Calculated properties

Formula, Symmetry, Case, Theory, Remark, Result, expt.
Ti7MnGe4, C2/m, -, OFR2, -, calculated bandgap energy 0.00 eV, -
LaRh₂Li₄, "I4/mmm, no. 139", -, HSE, without LO-TO splitting, highest phonon wavenumber at q = 0 (without LO–TO splitting) 491 cm⁻¹, -
Pt2Mo-type VNi₂, -, -, r²SCAN, without LO-TO splitting, highest phonon wavenumber at q = 0 (without LO–TO splitting) 280 cm⁻¹, -
La₆SbAs₃Se₂, "C2, no. 5", same cell size and shape as Y₆SbAs₃Se₂, HSE, -, density of electronic states g(E) within roughly 0.4 eV on either side of the Fermi level 0.246 states/eV per atom, -
TiNi₂Si₂, "I4/mmm, no. 139", -, GGA-PBEsol, -, formation energy per atom -0.71 eV per atom, -
ordered Pb₂CuSe₀.₅Te₂.₅, "P3m1, no. 156", -, PET-OMat-S (machine-learned potential), -, lowest optical phonon frequency at Γ (imaginary shown as negative) -41.21 cm⁻¹, -
GeSiC, "Imm2, no. 44", -, r²SCAN+rVV10, -, density of electronic states g(E) within roughly 0.2 eV on either side of the Fermi level 0.045 states/eV per atom, -
Sc₂MnNi₂Sn, "P3̄m1, no. 164", -, r²SCAN, -, net spin moment 0.75 μ_B/atom, -
Al₃PAs₂, "P3m1, no. 156", -, PET-OMAD-S (machine-learned potential), -, lowest optical phonon frequency at Γ (imaginary shown as negative) 60.00 cm⁻¹; direction-averaged lattice contribution to the thermal conductivity at room temperature 43.98 W/(m·K); lattice contribution to the thermal conductivity normal to the c axis at room temperature 48.84 W/(m·K); lattice thermal conductivity in the c direction at room temperature 34.26 W/(m·K); orientation-averaged phonon thermal conductivity at room temperature for isotopically pure material 43.98 W/(m·K), -
MgZn₅S₄Te₂, "Cm, no. 8", -, r²SCAN, -, lowest optical phonon frequency at Γ (imaginary shown as negative) 46.12 cm⁻¹; mean clamped-ion dielectric constant 5.908; polarization-averaged long-wavelength refractive index 2.431, -
Sr₂InRh₃O₈, "R3m, no. 160", -, GGA-PBEsol, -, G_H 23.24 GPa; E_Hill 65.69 GPa; stiffness matrix element C11 220.3 GPa; stiffness matrix element C12 109.4 GPa; stiffness matrix element C13 78.27 GPa; stiffness matrix element C33 177.1 GPa, -
ScSi₂, "Cmcm, no. 63", -, MACE-MPA-0 (machine-learned potential), -, volume per atom 16.5 Å3/atom, ScSi2 (P6/mmm): volume 14.97 Å³/atom (diffraction)
Ba₂TlInSb₂, "Cm, no. 8", -, AK13, -, hole effective mass (harmonic mean over directions) 1.017 mₑ, -
CaLi₂S₂, "P3̄m1, no. 164", -, rev-vdW-DF2, -, bulk modulus B 50 GPa, -
RuNi₄Al₅, "P4/mmm, no. 123", -, GGA-PBEsol, -, volume per atom 12.1 Å3/atom, -
VMo₂N₃, "R32, no. 155", -, r²SCAN, -, density ρ 8.208 g/cm^3; mean nearest-neighbour (NN) spacing 2.127 Å; length of lattice vector a 4.898 Å; lattice constant c 8.321 Å; Mo–neighbour distance averaged over the 6 closest atoms 2.147 Å; V–neighbour distance averaged over the 6 closest atoms 2.133 Å, -
Ta₃AsP₂, "Fdd2, no. 43", -, GAM, -, bulk modulus B 209 GPa, -
FeWB₄, "Immm, no. 71", -, HSE, -, net spin moment 0.75 μ_B/atom, -
ordered Cd₀.₅Zn₀.₅Se₀.₂₅Te₀.₇₅, "P4̄m2, no. 115", -, BEEF-vdW, -, volume per atom 31.9 Å3/atom, -
ordered BeSe₀.₅Te₀.₅, "I4̄2d, no. 122", -, SCAN+rVV10, doubtful, average electron effective mass 0.34 mₑ, -
NiCo, "Pm3̄m, no. 221", -, r²SCAN, -, calculated bandgap energy 0.00 eV, -
BaZnGa, "Imm2, no. 44", -, PET-OMat-S (machine-learned potential), -, bulk modulus B 23 GPa, -
GdIr, P63/mmc, -, HISS, -, net spin moment 3.59 μ_B/atom, -
AlB4N5, R3m, +1% biaxial strain in the (0001) plane, HSE, -, calculated bandgap energy 4.39 eV, -
ordered Si₀.₅Ge₀.₂₅Sn₀.₂₅, "P3m1, no. 156", pressurized to 1 GPa, r²SCAN, -, density of electronic states g(E) within roughly 0.2 eV on either side of the Fermi level 0.079 states/eV per atom, -
Au₄AgSn₃, "Pmm2, no. 25", -, GGA-PBEsol, without LO-TO splitting, highest phonon wavenumber at q = 0 (without LO–TO splitting) 176 cm⁻¹, -
Ta₂NiAl₃, "P6₃/mmc, no. 194", pressurized to 20 GPa, r²SCAN+rVV10, -, density of electronic states g(E) within roughly 0.4 eV on either side of the Fermi level 0.362 states/eV per atom, -
ordered MgSnP₁.₅As₀.₅, "C2, no. 5", -, GGA-PBEsol, -, formation energy per atom -0.29 eV per atom, -
RuZn₆, "Fm3̄m, no. 225", -, PET-MAD-S 1.6 (machine-learned potential), -, lowest optical phonon frequency at Γ (imaginary shown as negative) 84.58 cm⁻¹, -
wurtzite ZnO, -, -, WC, -, calculated bandgap energy 0.75 eV, band gap 3.37 eV (300 K)
Mg3Ir2RhIn3, P-62m, -, r²SCAN, -, volume per atom 17.5 Å3/atom, -
Na₂LaBiSeS₃, "Pm, no. 6", -, r²SCAN, -, hole effective mass (harmonic mean over directions) 0.561 mₑ; maximum phonon frequency at Γ (simulation cell) 247.6 cm⁻¹; excess enthalpy over a mechanical mixture of P2/m Na₂LaBiS₄ and P2/m Na₂LaBiSe₄ 10.06 meV/atom, -